DFT results

Within HSE06, the (11-20) surface of In3P2Sb [P3m1] (4.3 Å film) is found to have an ionization energy of 5.55 eV. a (110)-oriented δ-BrH4N surface (5.6 Å film) was studied in PBE0@PBE, where its ionization energy equals 6.95 eV. Within PBEsol, a (110)-oriented zinc blende aluminium phosphide surface [F-43m] (15.5 Å film) is found to have an ionization energy of 5.73 eV. Within LDA, a (11-20)-cut slab of B2NP (about 7 Å thick (on the ordered crystal's own axes), with Sb for the outermost P) is found to have an ionization energy of 4.67 eV. A (11-20)-cut slab of BrKO3 (about 12 Å thick, with Se for the outermost O) was studied in PBEsol, where its ionization energy equals 5.88 eV. An atomically thin sheet of CGe2O2 [I-4m2] (1 layer) was studied in LAK, where its ionization energy equals 8.02 eV. The (001) surface of NaH [Fm-3m] (21.6 Å film) was studied in r2SCAN, where its ionization energy equals 4.41 eV. a (0001)-oriented Na3As-type rubidium arsenide surface [P63/mmc] (21.8 Å film) was studied in r2SCAN, where its ionization energy equals 1.90 eV. An atomically thin sheet of orthorhombic germanium monoselenide (1 layer) was studied in rev-vdW-DF2, where its ionization energy equals 4.67 eV. Experimentally, GeSe (orthorhombic layered, Pnma) has an ionisation energy of 5.48 eV (XPS). a (110)-oriented thortveitite-type magnesium pyroarsenate surface [C2/m] (15.5 Å film) was studied in PBE, where its ionization energy equals 7.60 eV. An atomically thin sheet of ordered TiCl1.5Br1.5 [R3] (1 layer) was studied in r2SCAN+rVV10 (remark: doubtful), where its ionization energy equals 5.65 eV. An atomically thin sheet of stannous oxide [Pmn21] (2 layers) was studied in HSE06+D3(BJ)-ATM, where its ionization energy equals 5.69 eV. Measurements on SnO (P4/nmm) find an ionisation energy of 4.65 eV (film, p-type, measured in air, photoelectron spectroscopy in air). a (001)-oriented titania surface [Pnma] (13.6 Å film) was studied in AM05, where its ionization energy equals 6.19 eV. When TiO2 (P42/mnm) is measured, the ionisation energy is 7.36 eV (single crystal, (001) face, photoelectron spectroscopy). Within PBE, a V_{Sn}^{0} center in a sheet of tin(IV) selenide (36-atom cell) is found to have an ionization energy of 5.62 eV. a (11-20)-oriented AlInPSb surface [P3m1] (8.5 Å film) was studied in PBE+D3, where its ionization energy equals 4.73 eV. a (11-20)-oriented Al3As4B surface [R3m] (7.7 Å film) was studied in HSE06, where its ionization energy equals 5.58 eV. a (101)-oriented cadmium indium selenide surface [I-42m] (10.4 Å film) was studied in PBE+D3, where its ionization energy equals 5.68 eV. Within PBE+D3, a (100)-oriented rutile-type silicon dioxide surface (12.7 Å film) is found to have an ionization energy of 8.53 eV. Experimentally, SiO2 (amorphous) has an ionisation energy of 9.4 eV. Within PBEsol, the (11-20) face of scandium indium oxide (ScInO3) [R3c] (5.4 Å film) is found to have an ionization energy of 6.56 eV. The (110) face of herzenbergite (tin(II) sulfide) (7.6 Å film) was studied in PBE, where its ionization energy equals 5.13 eV. As measured, SnS (Pnma) has an ionisation energy of 4.71 eV (single crystal, 300 K, XPS). A sheet of Al2SeS [P-3m1] (1 layer) was studied in PBEsol+D3 (remark: doubtful), where its ionization energy equals 6.04 eV. Within rSCAN, the (001) surface of rock-salt NaF [Fm-3m] (11.7 Å film) is found to have an ionization energy of 7.29 eV. Within PBE, the (001) surface of CsI [Fm-3m] (7.8 Å film) is found to have an ionization energy of 5.20 eV. When CsI (Pm-3m) is measured, the ionisation energy is 6.45 eV (photoelectric threshold). Within PBE, a (11-20)-oriented ordered Ga0.75Al0.25As surface [P3m1] (10.1 Å film) is found to have an ionization energy of 5.19 eV. An atomically thin sheet of Bi3SbSe3Te3 was studied in PBE, where its ionization energy equals 5.28 eV. Within HSEsol, the (11-20) surface of NaYF4 [R-3m] (3.8 Å film) is found to have an ionization energy of 9.64 eV. Within LDA, a sheet of alpha-V2O5 [Pmmn] (1 layer) is found to have an ionization energy of 9.09 eV. Within r2SCAN+rVV10, an atomically thin sheet of tetragonal bismuth oxide iodide [P4/nmm] (3 layers) is found to have an ionization energy of 6.61 eV. Within PBE, a (0001)-cut slab of indium(III) oxide (about 10 Å thick) is found to have an ionization energy of 6.38 eV. a (11-20)-oriented ordered Mg0.5Zn0.5O surface [P3m1] (9.9 Å film) was studied in HSE06+D3(BJ), where its ionization energy equals 6.90 eV. Within AM05, a (10-10)-oriented As3In6P2Sb surface [P31m] (19.3 Å film) is found to have an ionization energy of 4.72 eV. A sheet of AlB5N6 [Cm] (2 layers) was studied in r2SCAN+rVV10 (remark: doubtful), where its ionization energy equals 5.84 eV.